Simulation summary

ordered MoS0.5Se1.5 (space group P3m1), +3% biaxial strain in the (0001) plane | LDA | volume: 19.6 Å³ per atom
Fe2Co3PtNi2 (space group Pmmm) | PBEsol | volume: 11.2 Å³ per atom
AgAl (space group P-6m2) | PBEsol | volume: 16.2 Å³ per atom [experiment: AgAl (R-3m): volume 17.18 Å³/atom (diffraction)]
Ni2InSb (space group Immm), at 8 GPa | PET-OMat-S (machine-learned potential) | volume: 15.3 Å³ per atom
Ba3Zr2TiO9 (space group P4/mmm) | MACE-MPA-0 (machine-learned potential) | G_Hill: 89.92 GPa | E_VRH: 225.7 GPa | C11: 281.5 GPa | C12: 90.24 GPa | C13: 88.73 GPa | C33: 283.9 GPa
spinel CdAl2S4 (space group Fd-3m) | HSE06@PBE | calculated bandgap energy: 3.51 eV [experiment: CdAl2S4 (I-4): optical gap 3.94 eV (assuming a direct transition, at 85 K, from optical transmittance and reflectance, on a single crystal)]
tetrataenite (NiFe), at 10 GPa | PBE | volume: 10.8 Å³ per atom [experiment: NiFe (P4/mmm) at ambient pressure: volume 11.49 Å³/atom (diffraction)]
InAuO (space group P-42m) | PBEsol | wavenumber of the lowest-lying optical phonon at the Brillouin zone centre (negative if imaginary): -61.91 cm⁻¹